CoNb2S6 [P-3m1, #164] by r2SCAN+rVV10 (remark: the magnetic order is undecided) => maximum on-site magnetic moment 0.41 Bohr magnetons, magnetization 0.00 T, absolute spin polarisation at the Fermi level 0.00 %, E(lowest non-FM order) − E(FM) -1 meV per magnetic atom
Sr10CoFe4Mo5O30 [P-1, #2] by r2SCAN+U => maximum on-site magnetic moment 3.54 Bohr magnetons, magnetization 0.00 T, E(lowest non-FM order) − E(FM) -9 meV per magnetic atom
CrTi5N6 [C2/m, #12] by r2SCAN => maximum on-site magnetic moment 2.17 Bohr magnetons, magnetization 0.00 T, absolute spin polarisation at the Fermi level 0.00 %, E(lowest non-FM order) − E(FM) -46 meV per magnetic atom
Li2CoN [P2_1/c, #14] by r2SCAN (remark: the magnetic order is undecided) => maximum on-site magnetic moment 1.74 Bohr magnetons, magnetization 0.00 T, E(lowest non-FM order) − E(FM) -2 meV per magnetic atom
MgFe6Ge6 [P6/mmm, #191] by r2SCAN => maximum on-site magnetic moment 2.49 Bohr magnetons, magnetization 0.00 T, absolute spin polarisation at the Fermi level 0.00 %, E(lowest non-FM order) − E(FM) -32 meV per magnetic atom [experiment: ordered moment = 1.59 μB (for Fe, powder neutron diffraction)]
RbSr3Cu11AuO16 [Cm, #8] by HSE06 => maximum on-site magnetic moment 0.70 Bohr magnetons, magnetization 0.03 T, E(lowest non-FM order) − E(FM) -99 meV per magnetic atom
Ca3V12SbO32 [Cm, #8] by HSE06 (remark: the magnetic order is undecided) => maximum on-site magnetic moment 1.47 Bohr magnetons, magnetization 0.09 T, E(lowest non-FM order) − E(FM) 0.0 meV per magnetic atom
Ti21Ge11 [Amm2, #38] by r2SCAN (remark: the magnetic order is undecided) => maximum on-site magnetic moment 0.09 Bohr magnetons, magnetization 0.00 T, absolute spin polarisation at the Fermi level 2 %, E(lowest non-FM order) − E(FM) -1 meV per magnetic atom
Pd33Se4 [Cmmm, #65] by r2SCAN+rVV10 (remark: the magnetic order is undecided) => maximum on-site magnetic moment 0.46 Bohr magnetons, magnetization 0.17 T, absolute spin polarisation at the Fermi level 53 %, E(lowest non-FM order) − E(FM) 0.0 meV per magnetic atom
HfTiCu [P6_3/mmc, #194] by r2SCAN => maximum on-site magnetic moment 0.65 Bohr magnetons, magnetization 0.33 T, absolute spin polarisation at the Fermi level 29 %, E(lowest non-FM order) − E(FM) 20 meV per magnetic atom
Ba2NiIrO6 [I4/mmm, #139] by r2SCAN+U => maximum on-site magnetic moment 1.74 Bohr magnetons, magnetization 0.00 T, E(lowest non-FM order) − E(FM) -20 meV per magnetic atom
Fe4ZnGa [C2/m, #12] by r2SCAN => maximum on-site magnetic moment 2.58 Bohr magnetons, magnetization 1.54 T, absolute spin polarisation at the Fermi level 9 %, E(lowest non-FM order) − E(FM) 106 meV per magnetic atom
NaLiGd2Si4N8 [Pca2_1, #29] by HSE06 (remark: the magnetic order is undecided) => maximum on-site magnetic moment 6.92 Bohr magnetons, magnetization 0.00 T, E(lowest non-FM order) − E(FM) 0.0 meV per magnetic atom
Sr8Ca7CuO16 [Fmmm, #69] by r2SCAN0 => maximum on-site magnetic moment 0.76 Bohr magnetons, magnetization 0.02 T, E(lowest non-FM order) − E(FM) -1 meV per magnetic atom
Sr2CuNi2V3O12 [C2/c, #15] by r2SCAN+U (remark: the magnetic order is undecided) => maximum on-site magnetic moment 1.70 Bohr magnetons, magnetization 0.00 T, E(lowest non-FM order) − E(FM) 0.0 meV per magnetic atom
Co2Pd2Pt [Cmcm, #63] by r2SCAN => maximum on-site magnetic moment 2.26 Bohr magnetons, magnetization 0.90 T, absolute spin polarisation at the Fermi level 67 %, E(lowest non-FM order) − E(FM) 9 meV per magnetic atom
Mn2Fe2Rh5Hg3 [Pmm2, #25] by r2SCAN (remark: the magnetic order is undecided) => maximum on-site magnetic moment 3.92 Bohr magnetons, magnetization 1.10 T, absolute spin polarisation at the Fermi level 41 %, E(lowest non-FM order) − E(FM) 2 meV per magnetic atom
CuCr2O7 [C2/c] by r2SCAN+U+rVV10 => maximum on-site magnetic moment 0.70 Bohr magnetons, magnetization 0.08 T, E(lowest non-FM order) − E(FM) 1 meV per magnetic atom
HfV2 [P63/mmc] by r2SCAN (remark: the magnetic order is undecided) => maximum on-site magnetic moment 1.57 Bohr magnetons, magnetization 0.00 T, absolute spin polarisation at the Fermi level 0.00 %, E(lowest non-FM order) − E(FM) -10 meV per magnetic atom
Sc3CrC3 [Cmcm, #63] by r2SCAN (remark: the magnetic order is undecided) => maximum on-site magnetic moment 0.07 Bohr magnetons, magnetization 0.07 T, absolute spin polarisation at the Fermi level 14 %, E(lowest non-FM order) − E(FM) 2 meV per magnetic atom
Cu3Fe2IrO6 [C2/m, #12] by r2SCAN => maximum on-site magnetic moment 3.87 Bohr magnetons, magnetization 0.00 T, E(lowest non-FM order) − E(FM) -8 meV per magnetic atom
Ba39RuO40 [P4/m] by r2SCAN => maximum on-site magnetic moment 1.37 Bohr magnetons, magnetization 0.00 T, E(lowest non-FM order) − E(FM) -1 meV per magnetic atom
Mg2Fe3Ni9P7 [P-6] by r2SCAN => maximum on-site magnetic moment 1.52 Bohr magnetons, magnetization 0.00 T, absolute spin polarisation at the Fermi level 0.00 %, E(lowest non-FM order) − E(FM) -36 meV per magnetic atom
Sr24AgSi7O8 [Pm] by r2SCAN+rVV10 => maximum on-site magnetic moment 0.21 Bohr magnetons, magnetization 0.00 T, E(lowest non-FM order) − E(FM) -48 meV per magnetic atom